When trigonal B3NPAs (#156) is calculated with GGA-PBE, the reciprocal of the direction-averaged inverse hole effective mass is 0.284 m₀.

When orthorhombic TiW2NbO8 (#47) (+1% uniaxial strain along [010]) is calculated with r²SCAN, the computed energy band gap is 0.0 eV.

When NbZrTi2O8 (I-4m2) is calculated with MACE-MPA-0 (machine-learned potential), the lowest optical-branch frequency at the BZ center (negative for an imaginary mode) is 101.2 cm^-1.

When trigonal HfMoN2 (#164) is calculated with PET-OMat-S (machine-learned potential), the stiffness matrix element C44 is 191.3 GPa, the VRH Poisson's ratio is 0.262, the vL (polycrystal) is 6.497 km/s, the speed of sound (shear waves, polycrystal) is 3.690 km/s and the θD from elastic constants is 548.5 K.

We ran rev-vdW-DF2 on hexagonal VReS4 (#187) (on the lattice of MoReS4) and found that its average DOS within approximately ±0.2 eV of the Fermi level is 0.907 states/eV per atom, its electron spin polarization in an energy window around EF is 4.36 % and its largest atomic spin magnetic moment is 0.321 Bohr magnetons.

We ran GGA-PBEsol on orthorhombic W2PtNi (#47) (+0.5% biaxial strain in the (001) plane) and found that its average DOS within approximately ±0.2 eV of the Fermi level is 0.795 states/eV per atom, its average vF is 3.569 10⁵ m/s, its energy relative to the unstrained structure is 1.374 meV per atom and its half-trace of the in-plane stress tensor (compression negative) is 3.142 GPa.

When β-indium(II) selenide (#194) (-4.5% biaxial strain in the (0001) plane, other dimensions held) is calculated with PBE+D3, the electron band mass is 0.10 m₀. In the lab, unstrained InSe (phase not stated) shows an electron mass of 0.143 m_e.

We ran r²SCAN on tetragonal ordered Cd0.5Zn0.5S (#115) and found that its reciprocal of the direction-averaged inverse hole effective mass is 0.378 m₀.

When tetragonal CsPbF3 (caesium lead fluoride) (#140) is calculated with GGA-PBE, the V/N is 23 Å³/atom. Experimentally, CsPbF3 (Pm-3m) has a volume of 22.12 Å³/atom (diffraction).

When monoclinic Mg2Zn3CdO6 (#8) (+3% uniaxial strain along [010]) is calculated with GGA-PBEsol, the energy relative to the unstrained structure is 3.569 meV per atom and the σ (uniaxial, tension positive) is 3.060 GPa.

We ran MACE-MPA-0 (machine-learned potential) on Ca4PSbO (I4mm) and found that its ΔEf is -1.7 eV per atom.

We ran GGA-PBE on CSi3 (Fmm2) and found that its density is 2.540 g/cm3, its avg. NN distance rNN is 1.954 angstrom, its lattice parameter along the a axis is 3.400 angstrom, its lattice constant b is 8.895 angstrom, its c lattice constant is 8.322 angstrom and its average nearest-neighbor distance at the 4-coordinate C site is 1.958 angstrom.

We ran GGA-PBE on CaF2-type cobalt disilicide (+0.75% biaxial strain in the (001) plane) (remark: without LO-TO splitting) and found that its highest optical phonon frequency at Γ is 332 cm^-1.

When rhombohedral Mg2TiGeO6 (#146) is calculated with GGA-PBE (remark: doubtful: the differences between the cells may be largely numerical noise or rounding), the electron band mass is 1.39 m₀.

We ran GGA-PBE on cubic Ba3SiSe (#221) and found that its density is 3.709 g/cm3, its avg. NN distance rNN is 3.329 angstrom, its lattice parameter along the a axis is 6.148 angstrom and its average nearest-neighbor distance at the 6-coordinate Se site is 3.074 angstrom.

When monoclinic Ag2In2Sn (#8) is calculated with PET-OMAD-S (machine-learned potential), the ΔEf is 0.0 eV per atom.

When a 2D form of ZrSnTe4 (+1.6% uniaxial strain along a shortest lattice vector) is calculated with PET-OMAD-S (machine-learned potential), the energy relative to the unstrained structure is 1.166 meV per atom and the uniaxial stress as force per unit width (positive for tension) is 0.469 N/m.

We ran RPBE on a sheet of Cd3ICl5 (remark: doubtful) and found that its reciprocal of the direction-averaged inverse hole effective mass is 3.048 m₀.

We ran HSE06@PBE on cubic double perovskite barium yttrium tantalate and found that its computed smallest valence-to-conduction band gap at the same k-point is 5.227 eV. Experiment gives it a band gap of 4.6 eV (powder, diffuse reflectance).

When cubic indium digermanate (at 1.5 GPa) is calculated with GGA-PBEsol, the computed energy band gap is 1.4 eV. In experiments on In2Ge2O7 (C2/m) at ambient pressure, the band gap is 4.43 eV.

We ran r²SCAN on hexagonal lanthanum sesquioxide (+3% biaxial strain in the (0001) plane, other dimensions held) and found that its energy relative to the unstrained structure is 28.73 meV per atom and its half-trace of the in-plane stress tensor (compression negative) is 8.643 GPa.

When rhombohedral BaTiO3 (barium metatitanate) (#148) is calculated with WC, the computed energy band gap is 3.5 eV. Experimentally, BaTiO3 (tetragonal, P4mm) has a band gap of 3.2 eV (approximate).

We ran LDA on orthorhombic ScInAlN3 (#44) and found that its ΔEf is -1.2 eV per atom.

We ran vdW-DF on rhombohedral B2Te3 (#167) (remark: without LO-TO splitting) and found that its highest optical phonon frequency at Γ is 622 cm^-1.